Relaxed structures from a DFT study of Ga on Pb's site in Pb2ZrTiO6 (R3m)

They can include metastable forms and reference structures, such as a clean host or a free molecule. Learned potentials proposed many of the starting structures, and made any amorphous part.

A periodic cell (GaO36Pb11Ti6Zr6, charge +1), relaxed in r2SCAN with forces of up to 0.23 eV/Å left:
60
Lattice="5.7339 -6.621 -4.7477 -2.867 8.2762 -4.7477 5.7339 6.621 4.7477" pbc="T T T"
O 1.853 2.489 -7.985
O 3.191 0.337 -7.911
O 4.385 2.634 -7.371
Ti 2.878 1.651 -6.186
O 4.232 0.779 -5.266
O 2.747 3.284 -5.268
O 7.086 5.74 -5.291
O 4.258 5.796 -5.331
O 5.697 -1.726 -5.202
O 1.314 5.857 -5.134
Pb 5.818 3.369 -4.821
Ga -2.255 8.612 -4.185
Zr 8.605 5.067 -3.959
Zr 2.829 4.897 -3.864
Zr 5.629 -0.019 -3.842
O 7.179 -0.863 -2.866
O 5.847 1.8 -2.896
O 4.471 4.154 -2.906
O -1.269 4.254 -2.902
O 3.011 6.717 -2.88
O 7.204 4.182 -2.783
O 1.617 9.077 -2.844
O 4.357 9.164 -2.766
O 1.431 4.09 -2.655
O 4.184 -0.646 -2.56
Pb 8.436 1.684 -2.565
Pb 5.983 -3.338 -2.547
Pb -0.001 6.449 -2.495
Pb 5.579 6.507 -2.5
Pb 2.625 1.41 -2.436
Ti 2.869 -1.751 -1.528
Ti 8.662 -1.643 -1.521
Ti -0.082 3.258 -1.483
Ti 5.673 3.278 -1.534
Ti 2.852 8.253 -1.488
O 4.207 2.435 -0.652
O 9.812 2.607 -0.729
O 7.162 7.43 -0.679
O 4.301 12.199 -0.712
O 8.429 0.004 -0.564
O 5.701 4.953 -0.561
O 4.296 7.411 -0.559
O 7.094 2.539 -0.491
O 1.474 7.384 -0.542
O 2.85 9.88 -0.486
O 2.324 -0.074 -0.342
O 1.028 2.158 -0.318
Pb 8.402 4.814 -0.212
Pb 5.937 -0.172 -0.136
Pb 2.752 5.098 -0.081
Pb 5.656 9.912 -0.071
Zr 8.71 1.605 0.792
Zr 3.055 1.695 0.902
Zr 5.673 6.588 0.877
O 8.678 3.443 1.84
O 2.799 3.45 1.834
O 7.242 5.756 1.837
O 5.746 8.403 1.834
O 4.147 5.797 1.907
Pb 5.965 3.153 2.178
